{"compound": "MgZrSe2", "space_group": "P63/mmc", "method": "SevenNet-l3i5 (machine-learned potential)", "remark": "without LO-TO splitting", "highest-frequency Γ mode without LO–TO splitting [cm^-1]": 255}
{"compound": "Ga2BiAsO8", "space_group": "Cmmm", "system": "with the lattice vectors of Ga2BiSbO8", "method": "SevenNet-0 (machine-learned potential)", "remark": "without LO-TO splitting", "highest-frequency Γ mode without LO–TO splitting [cm^-1]": 647}
{"compound": "TiPt2S2Se4", "space_group": "P3m1", "system": "-1.5% (0001) biaxial strain, out-of-plane dimension fixed", "method": "GFN1-xTB (tight binding)", "remark": "doubtful: it relaxed to a cell whose proportions differ from the given one's by over 8%; without LO-TO splitting", "highest-frequency Γ mode without LO–TO splitting [cm^-1]": 282}
{"compound": "Mg2PbS3", "space_group": "P-3m1", "system": "ε_biax = +1% in the (0001) plane", "method": "DFT (r2SCAN)", "remark": "without LO-TO splitting", "highest-frequency Γ mode without LO–TO splitting [cm^-1]": 345}
{"compound": "Mn4Fe2GeSi", "space_group": "P-4m2", "system": "at a pressure of 4 GPa", "method": "DFT (PBEsol)", "remark": "doubtful; without LO-TO splitting", "highest-frequency Γ mode without LO–TO splitting [cm^-1]": 378}
{"compound": "ZrTe", "space_group": "P-6m2", "system": "+1.6% biaxial strain in the (10-10) plane", "method": "DFT-LDA", "remark": "without LO-TO splitting", "highest-frequency Γ mode without LO–TO splitting [cm^-1]": 205}
{"compound": "Mg5O2Te3", "space_group": "I-4m2", "method": "hybrid DFT (HSE06)", "remark": "without LO-TO splitting", "highest-frequency Γ mode without LO–TO splitting [cm^-1]": 469}
{"compound": "Mg2Hg2S3Se", "space_group": "R3m", "system": "-3% biaxial strain in the (11-20) plane", "method": "DFT (PBEsol)", "remark": "without LO-TO splitting", "highest-frequency Γ mode without LO–TO splitting [cm^-1]": 362}
{"compound": "CaSnO2S", "space_group": "P4mm", "method": "DFT (PBEsol)", "remark": "without LO-TO splitting", "highest-frequency Γ mode without LO–TO splitting [cm^-1]": 569}
{"compound": "indium monosulfide", "space_group": "Pnnm", "system": "ε_biax = +1% in the (001) plane", "method": "r²SCAN+D3(BJ)", "remark": "without LO-TO splitting", "highest-frequency Γ mode without LO–TO splitting [cm^-1]": 333, "experiment": "unstrained InS (Pnnm): highest zone-centre phonon 317.6 cm⁻¹ (single crystal, 300 K, Raman scattering)"}
{"compound": "Sc3Pd2Zn", "space_group": "P4/mmm", "method": "DFT (PBEsol)", "remark": "without LO-TO splitting", "highest-frequency Γ mode without LO–TO splitting [cm^-1]": 264}
{"compound": "Cr2Ga", "space_group": "I4/mmm", "method": "DFT (r2SCAN)", "remark": "without LO-TO splitting", "highest-frequency Γ mode without LO–TO splitting [cm^-1]": 378}
{"compound": "MoSi2-type Au2Al", "space_group": "I4/mmm", "system": "+3% (110) biaxial strain, out-of-plane dimension fixed", "method": "EAM (force field)", "remark": "without LO-TO splitting", "highest-frequency Γ mode without LO–TO splitting [cm^-1]": 199}
{"compound": "CaLa2Ir", "space_group": "R3m", "system": "at a pressure of 2 GPa", "method": "DFT (r2SCAN)", "remark": "without LO-TO splitting", "highest-frequency Γ mode without LO–TO splitting [cm^-1]": 141}
{"compound": "Cu2Co", "space_group": "P-3m1", "method": "EAM (force field)", "remark": "without LO-TO splitting", "highest-frequency Γ mode without LO–TO splitting [cm^-1]": 246}
{"compound": "SrLiZn2Ga", "space_group": "Imm2", "method": "DFT (PBEsol)", "remark": "without LO-TO splitting", "highest-frequency Γ mode without LO–TO splitting [cm^-1]": 364}
{"compound": "K5H4Br", "space_group": "Immm", "method": "DFT (r2SCAN)", "remark": "without LO-TO splitting", "highest-frequency Γ mode without LO–TO splitting [cm^-1]": 723}
{"compound": "BaPd2Sb", "space_group": "R-3m", "method": "DFT (PBEsol)", "remark": "without LO-TO splitting", "highest-frequency Γ mode without LO–TO splitting [cm^-1]": 186}
{"compound": "TaPd2Pt", "space_group": "P4/mmm", "method": "DFT (PBEsol)", "remark": "without LO-TO splitting", "highest-frequency Γ mode without LO–TO splitting [cm^-1]": 203}
{"compound": "Ba2Rh2Si3Ge3", "space_group": "C2", "system": "ε_[001] = -0.75%, uniaxial", "method": "PET-OMAD-S (machine-learned potential)", "remark": "without LO-TO splitting", "highest-frequency Γ mode without LO–TO splitting [cm^-1]": 344}
{"compound": "Au3Sn", "space_group": "Pmmn", "method": "DFT (PBEsol)", "remark": "without LO-TO splitting", "highest-frequency Γ mode without LO–TO splitting [cm^-1]": 136}
{"compound": "Mo4Ag", "space_group": "I4/m", "method": "EAM (force field)", "remark": "without LO-TO splitting", "highest-frequency Γ mode without LO–TO splitting [cm^-1]": 251}
{"compound": "Sc6As2PSe3", "space_group": "C2/m", "system": "ε_[100] = +2.4%, uniaxial", "method": "PET-OMat-S (machine-learned potential)", "remark": "without LO-TO splitting", "highest-frequency Γ mode without LO–TO splitting [cm^-1]": 294}
{"compound": "MnAuGa", "space_group": "P6_3/mmc", "method": "PET-OMat-S (machine-learned potential)", "remark": "without LO-TO splitting", "highest-frequency Γ mode without LO–TO splitting [cm^-1]": 200}
{"compound": "1T-platinum disulfide", "system": "+3% (10-10) biaxial strain, out-of-plane dimension fixed", "method": "SevenNet-l3i5+D3(BJ) (machine-learned potential)", "remark": "without LO-TO splitting", "highest-frequency Γ mode without LO–TO splitting [cm^-1]": 288, "experiment": "PtS2 (P-3m1): highest zone-centre phonon 343 cm⁻¹ (film, Raman)"}
{"compound": "ordered Ru2Ge0.5Si0.5", "space_group": "P4/mmm", "method": "DFT (r2SCAN)", "remark": "without LO-TO splitting", "highest-frequency Γ mode without LO–TO splitting [cm^-1]": 396}
{"compound": "HfTiCu", "space_group": "I4mm", "method": "hybrid DFT (HSE06)", "remark": "without LO-TO splitting", "highest-frequency Γ mode without LO–TO splitting [cm^-1]": 252}
{"compound": "KTaO3", "space_group": "R-3", "method": "DFT (PBEsol)", "remark": "without LO-TO splitting", "highest-frequency Γ mode without LO–TO splitting [cm^-1]": 776, "experiment": "KTaO3 (Pm-3m): highest zone-centre phonon 543 cm⁻¹ (powder, 300 K, infrared reflectivity)"}
{"compound": "HfCuAg3Zn", "space_group": "R3m", "method": "PET-OMat-S (machine-learned potential)", "remark": "without LO-TO splitting", "highest-frequency Γ mode without LO–TO splitting [cm^-1]": 295}
{"compound": "copper thiophosphate", "space_group": "P-43m", "system": "with the lattice vectors of Cu3PSe4", "method": "DFT (PBEsol)", "remark": "without LO-TO splitting", "highest-frequency Γ mode without LO–TO splitting [cm^-1]": 330, "experiment": "unstrained Cu3PS4 (Pmn21): highest zone-centre phonon 539 cm⁻¹ (298 K, A' mode, IR and Raman)"}
{"compound": "CsTiO6Br", "space_group": "P312", "method": "DFT (r2SCAN)", "remark": "without LO-TO splitting", "highest-frequency Γ mode without LO–TO splitting [cm^-1]": 684}
{"compound": "SnMg3SeTe3", "space_group": "Pmm2", "method": "DFT (r2SCAN)", "remark": "without LO-TO splitting", "highest-frequency Γ mode without LO–TO splitting [cm^-1]": 268}